Fe2CoNi4 [I4/mmm] by BEEF-vdW (remark: doubtful: it includes the strain energy of another functional's geometry) → formation enthalpy 0.00 eV per atom
AuSn4Sb3 [Pmn2_1], neutral Sn-on-Au antisite (Sn(Au)), 32-atom cell, from the pure elements by DFT (PBEsol) (remark: doubtful: a reported test of magnetic order or of stability may not show what is said of it) → ΔEf 0.69 eV
Ca4Mg [I4/m] by DFT (PBEsol) (remark: without LO-TO splitting) → highest Γ-point phonon frequency 183 1/cm
Ag8Sn [I4/mmm], Pb replacing Ag (Pb(Ag)) (next to 10 Ag and 2 Sn), 1 in 24 by OFR2 (remark: doubtful: it includes the strain energy of another functional's geometry) → ΔE_sub 0.66 eV
Pt2PdNi4 [R3m], Al replacing Ni (Al(Ni)) (next to 9 Ni and 3 Pd), 25% Al by DFT (r2SCAN) → unit-cell edge length a 2.718 angstrom, cell length c 43.70 angstrom, average distance from the dopant site to its 12 nearest neighbors 2.619 angstrom, change in cell volume per atom 2.442 %
Ag3AuIn8 [P422] by PET-OMat-S (machine-learned potential) → formation enthalpy -0.07 eV per atom
PdAuAl4, (101) film, about 14 Å thick ({111} on the underlying cubic axes), with Sn for the outermost Al by hybrid DFT (HSE06) → calculated energy gap 0.00 eV
Ti2NbCo [P4/mmm] by DFT (PBEsol) (remark: without LO-TO splitting) → highest Γ-point phonon frequency 284 1/cm
CaLaCuGa, (110)-oriented slab, about 10 Å thick by DFT (r2SCAN) → vacuum work function 3.00 eV
Ca2AuN [Cmcm], (110) slab, 3.4 Å film by PET-OMat-S (machine-learned potential) → E_surf 0.73 J m-2
La2AgBi [P4/mmm], neutral La interstitial, 32-atom cell, from the pure elements by PET-OMAD-S (machine-learned potential) → ΔEf 1.52 eV
CaPd4Ga2Al [R-3m], (10-10) slab, 6.2 Å film by AM05 → vacuum work function 3.60 eV
Pt5Sn2 [P4/mmm], Pd substituting for Pt (12-fold site), 1 in 20 by DFT (r2SCAN) → unit-cell edge length a 4.024 angstrom, cell length c 7.581 angstrom, average distance from the dopant site to its 12 nearest neighbors 2.830 angstrom, change in cell volume per atom -0.124 %
In2Ga2SSe3 [P1], As replacing S (As(S)) (site 2 of 2), 1 in 4 by r2SCAN+D3(BJ) → unit-cell edge length a 3.851 angstrom, unit-cell parameter b 6.733 angstrom, cell length c 16.57 angstrom, average distance from the dopant site to its 3 nearest neighbors 2.470 angstrom, change in cell volume per atom -0.339 %
Ga5Al3P5As3 [P1], neutral Ga vacancy (site 1 of 5), 32-atom cell by DFT (r2SCAN) → mean outward displacement of first-shell atoms from the defect site 0.067 angstrom, maximum host-atom displacement 0.545 angstrom
LaSn [Cmcm], (001) surface, 13.2 Å film by DFT (PBEsol) → vacuum work function 3.21 eV
Sr2Rh4CuSb3 [P-4m2], neutral H interstitial (H(i)), 30-atom cell by r2SCAN+SOC → mean density of states in a window of roughly ±0.4 eV centred on EF 0.603 states/eV per atom
SrTe [P6_3/mmc] by HISS+SOC → calculated energy gap 2.61 eV; vs measured: SrTe (Fm-3m): smallest direct gap 3.6 eV (optical spectroscopy)
CuCd2GaS4 [Cm], (010) slab, 5.8 Å film by hybrid DFT (HSE06) → ionization potential (IP) 5.69 eV
In2Ga2P3As [Cm], (010) slab, 6.0 Å film by hybrid DFT (HSE06) → calculated lowest direct bandgap 1.761 eV
MgNiO3 [R-3] by DFT (r2SCAN) → C44 103.8 GPa, polycrystalline Poisson's ratio ν (Hill average) 0.273, vL (polycrystal) 8.343 km s⁻¹, polycrystalline shear wave velocity 4.665 km s⁻¹, Debye characteristic temperature from elastic data 735.7 K
MgCd3Se4 [P3m1], neutral Cd vacancy (V(Cd)) (site 2 of 3), 32-atom cell, from the pure elements by DFT (r2SCAN) → ΔEf 3.93 eV
TeO2 [Ima2], N replacing O (N(O)) (site 2 of 3), 1 in 32 by hybrid DFT (HSE06) → calculated width of the largest electronic gap close to EF 2.032 eV, calculated occupied-unoccupied gap 1.145 eV, net spin magnetic moment per cell 1 μB, maximum site-projected spin moment 0.207 μB; vs measured: undoped TeO2 (amorphous): optical gap 3.37 eV
Zr7TaAu2C4As2 [P3m1], middle pair by WC (remark: doubtful: it includes the strain energy of another functional's geometry) → binding energy Eb of the defect pair (negative for attraction) 0.031 eV
Hf3PtSe8 [C2/m] by r2SCAN+D3(BJ) → calculated lowest direct bandgap 0.834 eV
NbMoHfTiO8 [P2] by DFT (r2SCAN) → volume per atom 12.9 Å^3/atom
zinc-blende BeTe, Ge replacing Te (Ge(Te)), 1 in 27 by hybrid DFT (HSE06) (remark: doubtful) → ΔE_sub 3.61 eV
BeGaAlSe4 [I-4], neutral Be vacancy (V(Be)), 56-atom cell, from the pure elements by DFT (r2SCAN) → ΔEf 3.29 eV
BaGaAl [P-6m2], (11-20) slab, 4.4 Å film by DFT (PBEsol) (remark: doubtful) → mean density of states in a window of roughly ±0.2 eV centred on EF 0.545 states/eV per atom
Si4C3Sn [R3m], neutral Si vacancy (next to 4 C), 32-atom cell by DFT (r2SCAN) → mean outward displacement of first-shell atoms from the defect site 0.272 angstrom, maximum host-atom displacement 0.296 angstrom
chalcopyrite BeGeAs2, (110) slab, 3.8 Å film by DFT-LDA → electron affinity (EA) 4.49 eV
NiAs-type TiSe by r2SCAN-L → mean density of states in a window of roughly ±0.4 eV centred on EF 0.731 states/eV per atom